Simulation summary

Calculations on OsHCl6 (C2/m) (pressure: 2 GPa) with r2SCAN+rVV10 yield a maximum site-projected spin moment of 1.598 μ_B.
With r2SCAN, we obtain for BaRhSiO6 (P312) a maximum site-projected spin moment of 1.223 μ_B.
With MS0, we obtain for CaMnBr5Cl (P1) a maximum site-projected spin moment of 3.053 μ_B.
With HSE06, we obtain for InMnGaF6 (P312) (under biaxial strain of +3% in the (0001) plane, other dimensions fixed) a maximum site-projected spin moment of 4.512 μ_B, an E(ε) − E(0) of 10.78 meV per atom and a direction-averaged in-plane stress σ_ip (positive for tension) of 3.195 GPa.
With LDA+U+SOC, we obtain for MoCl3 (R-3c) a maximum site-projected spin moment of 1.934 μ_B and a largest single-atom μ_orb (magnitude) of 0.057 μ_B.
With optB88-vdW+U, we obtain for vanadium(IV) telluride (P-6m2) (under biaxial strain of +2% in the (0001) plane, other dimensions fixed) a maximum site-projected spin moment of 1.991 μ_B.
With r2SCAN+D3(BJ)-ATM, we obtain for VZn3 (Fm-3m) (remark: doubtful: differences from other cells or methods may come from unequal k-meshes, smearings or other settings) a maximum site-projected spin moment of 2.280 μ_B.
With MS1, we obtain for chromium silicon tritelluride (R-3) (+1.6% uniaxial deformation along [1-100]) a maximum site-projected spin moment of 3.141 μ_B. In experiments on unstrained CrSiTe3 (rhombohedral van der Waals layered, R-3), the ordered moment is 2.8 μB (single crystal, for Cr, 2 K, isothermal magnetization).
With r2SCAN+rVV10, we obtain for RbFeSe2 (C2/c) (under biaxial strain of +1.6% in the (010) plane, other dimensions fixed) a maximum site-projected spin moment of 3.515 μ_B. Measurements on unstrained RbFeSe2 (C2/c) find an ordered moment of 2.66 μB (powder, for Fe, neutron diffraction).
With r2SCAN, we obtain for ilmenite-type MnNiO3 (R-3) (-3% isotropic strain within the (0001) plane) a maximum site-projected spin moment of 2.478 μ_B, an E(ε) − E(0) of 22.36 meV per atom and a direction-averaged in-plane stress σ_ip (positive for tension) of -13.16 GPa. Experimentally, unstrained MnNiO3 (R-3) has an ordered moment of 2.2 μB (for Mn, neutron diffraction).
Calculations on TiGe (Imm2) (keeping the SnGe lattice) with HSEsol yield a maximum site-projected spin moment of 1.392 μ_B.
With optB88-vdW, we obtain for Na2InRhCl6 (R3) (keeping the Na2LiRhCl6 lattice) a maximum site-projected spin moment of 1.617 μ_B.
With PBEsol+SOC, we obtain for MnGe2I6 (C2/m) a maximum site-projected spin moment of 4.336 μ_B and a largest single-atom μ_orb (magnitude) of 0.031 μ_B.
Calculations on MgMnCr4Se8 (F-43m) with B3PW91 yield a maximum site-projected spin moment of 4.413 μ_B.
With HSE06, we obtain for K2MnH5 (P4/mmm) (remark: not the ground state) a maximum site-projected spin moment of 3.053 μ_B.
Calculations on K2CoF2Br2 (C2/m) (+1% isotropic strain within the (001) plane) with optB88-vdW (remark: doubtful: the run may have ended in a false, metastable or unconverged electronic or spin state) yield a maximum site-projected spin moment of 2.544 μ_B.
With PBEsol+D3(BJ)+U, we obtain for A-type gadolinium(III) oxide a maximum site-projected spin moment of 6.848 μ_B.
Calculations on AcCuTeO6 (P312) with PBEsol+SOC yield a maximum site-projected spin moment of 0.886 μ_B and a largest single-atom μ_orb (magnitude) of 0.080 μ_B.
Calculations on CaReF6 (R-3m) (keeping the SrReF6 lattice) with DD-RSH-CAM yield a maximum site-projected spin moment of 1.963 μ_B.
Calculations on CsNdO2 (R-3m) with HSE06 yield a maximum site-projected spin moment of 2.912 μ_B.
Calculations on TiAgF6 (P-1) (+1.5% isotropic strain within the (001) plane) with HSE06 yield a maximum site-projected spin moment of 0.712 μ_B.
Calculations on Cu2SnGeO6 (Pmm2) with HSE06+D3(BJ) (remark: not the ground state) yield a maximum site-projected spin moment of 0.775 μ_B.
Calculations on CrAlS3 (Cmc2_1) (keeping the CrAlSe3 lattice) with r2SCAN yield a maximum site-projected spin moment of 3.005 μ_B.
Calculations on BaSr2NiO4 (C2/c) (pressure: 2.5 GPa) with r2SCAN+rVV10 yield a maximum site-projected spin moment of 1.370 μ_B.
Calculations on AuCrS2 (R-3m) (+2% biaxial strain in the (10-10) plane) with r2SCAN50 yield a maximum site-projected spin moment of 3.046 μ_B, an E(ε) − E(0) of 11.81 meV per atom and a direction-averaged in-plane stress σ_ip (positive for tension) of 4.766 GPa.
Calculations on NiPbF6 (R-3) with r2SCAN0 yield a maximum site-projected spin moment of 1.825 μ_B.
With HISS, we obtain for VF2Cl2 (P2/c) a maximum site-projected spin moment of 0.847 μ_B.
Calculations on Mn2CoMoO6 (R3) with HSE06 (remark: doubtful) yield a maximum site-projected spin moment of 2.595 μ_B.
Calculations on iron orthotantalate (F222) with PBEsol yield a maximum site-projected spin moment of 3.622 μ_B. In experiments on FeTaO4 (P42/mnm), the ordered moment is 2.96 μB (for Fe, 77 K).
Calculations on MnZrO3 (R-3) with r2SCAN yield a maximum site-projected spin moment of 4.345 μ_B.
With rVV10, we obtain for InGeCrF6 (P3) (keeping the InSnCrF6 lattice) a maximum site-projected spin moment of 2.472 μ_B.
Calculations on MnCr2Se4 (P-1) with LDA yield a maximum site-projected spin moment of 4.172 μ_B.